Computed values

ordered In0.25Ga0.75Sb in P-43m / r2SCAN+rVV10 / volume: 30.0 Å³ per atom
VB in Pnma / r2SCAN / volume: 9.0 Å³ per atom [experiment: VB (Cmcm): volume 9.43 Å³/atom (diffraction)]